Calculated properties

Al<sub>4</sub>CuIr<sub>5</sub> (space group P4/mmm); PET-OMat-S (machine-learned potential); formation energy per atom: -0.7 eV atom⁻¹
AlP (space group P4<sub>2</sub>/mnm), -1.5% uniaxial deformation along [001]; PBEsol; atomic volume: 21 Å³ per atom
Ta3InB (space group Pm-3m); PET-MAD-S 1.6 (machine-learned potential); polycrystalline longitudinal sound velocity: 4.454 km s⁻¹; aggregate shear-wave velocity V<sub>S</sub>: 2.051 km s⁻¹; elastic-constant Debye temperature T<sub>D</sub>: 269.5 K
Sr2Al3Zn (space group R-3m); HSE06 (remark: doubtful: it includes the strain energy of another functional's geometry); formation energy per atom: -0.2 eV atom⁻¹
Tl<sub>2</sub>RbKO<sub>2</sub> (space group Cm), -1.6% isotropic strain within the (010) plane; r2SCAN; ε(0): 10
MgBi2O6 (space group P-31m); HSE06; calculated minimum direct energy gap: 2.160 eV [experiment: MgBi2O6 (trirutile, P42/mnm): band gap = 1.66 eV (powder, UV-Vis diffuse reflectance)]
AlIn<sub>5</sub>As<sub>6</sub> (space group P3m1), -2.25% uniaxial deformation along [1-100]; HSE06; atomic volume: 27 Å³ per atom
Al<sub>3</sub>NPAs (space group Imm2); r2SCAN; aggregate shear-wave velocity V<sub>S</sub>: 4.285 km s⁻¹; elastic-constant Debye temperature T<sub>D</sub>: 551.0 K
Al<sub>5</sub>CuPt<sub>2</sub> (space group Pm), in the unit cell of Ni<sub>2</sub>CuAl<sub>5</sub>; r2SCAN; mean NN distance: 2.519 Å; avg. NN distance at the Pt site (12 neighbors): 2.684 Å
Fe<sub>7</sub>Co (space group Fm-3m); PBEsol+SOC (remark: doubtful); electronic DOS in a window of about ±0.2 eV centered on the Fermi energy: 1.465 states/eV per atom; max. atomic spin moment m<sub>s</sub>: 1.593 Bohr magnetons; maximum absolute m<sub>orb</sub> over all atomic sites: 0.045 Bohr magnetons
AlGa<sub>2</sub>InSb<sub>4</sub> (space group Cm); PBEsol; Hill-averaged shear modulus G<sub>H</sub>: 27.45 GPa; Hill-averaged Young's modulus: 69.53 GPa; isotropic Poisson ratio (VRH): 0.267; empirical Vickers hardness estimate: 4.145 GPa; polycrystalline longitudinal sound velocity: 4.036 km s⁻¹
ZnCdMg<sub>2</sub>S<sub>4</sub> (space group P-42m); r²SCAN+D3(BJ)-ATM; average high-frequency dielectric constant: 4.544; orientationally averaged refractive index in the long-wavelength limit: 2.132; extraordinary minus ordinary refractive index: -0.028
AuCs<sub>5</sub>Br<sub>4</sub> (space group I4/mmm); PBEsol; CBM effective mass: 0.48 mₑ
anticotunnite Li<sub>2</sub>O, +1.6% uniaxial deformation along [100]; HSE06+BSE; lowest direct exciton binding energy: 0.944 eV; lowest bright exciton energy: 6.584 eV; refractive index n at 589 nm with electron-hole interaction: 1.798 [experiment: unstrained Li2O (antifluorite (C1), Fm-3m): refractive index = 1.644 (at 589 nm)]
orthorhombic GeS (space group Pnma), [010]–[100] shear strain: +1.5%; r²SCAN+rVV10; mean NN distance: 2.423 Å; minimum first-shell distance around S: 2.423 Å; largest S–ligand distance in the first coordination shell: 2.438 Å
Rh<sub>3</sub>V (space group P6<sub>3</sub>/mmc); PBEsol; electronic DOS in a window of about ±0.2 eV centered on the Fermi energy: 0.592 states/eV per atom
AlNi2 (space group I4/mmm); HISS; electronic DOS in a window of about ±0.2 eV centered on the Fermi energy: 0.354 states/eV per atom; average v<sub>F</sub>: 6.769 10⁵ m/s
AgPtBa<sub>6</sub> (space group Amm2); AM05; electronic DOS in a window of about ±0.2 eV centered on the Fermi energy: 1.083 states/eV per atom
GaAlS2Se (space group Cm); PBEsol; lowest zone-centre optic mode frequency (negative when imaginary): 82.75 cm^-1; average high-frequency dielectric constant: 6.163; orientationally averaged refractive index in the long-wavelength limit: 2.483
Sc<sub>3</sub>N<sub>2</sub>S (space group Immm); HSE06; atomic volume: 13 Å³ per atom
GaIn<sub>2</sub>NSb<sub>2</sub> (space group P-4m2); r²SCAN+rVV10+SOC; electronic DOS in a window of about ±0.4 eV centered on the Fermi energy: 0.214 states/eV per atom
SnInAg<sub>6</sub> (space group P-6m2); MACE-MPA-0 (machine-learned potential); atomic volume: 19 Å³ per atom
SiSn (space group I2<sub>1</sub>2<sub>1</sub>2<sub>1</sub>); PBEsol; bulk elastic modulus: 62 GPa
Al<sub>4</sub>CuAg<sub>3</sub> (space group P4/mmm), in the unit cell of Ru<sub>3</sub>CuAl<sub>4</sub>; PBEsol; calculated band-gap energy: 0.0 eV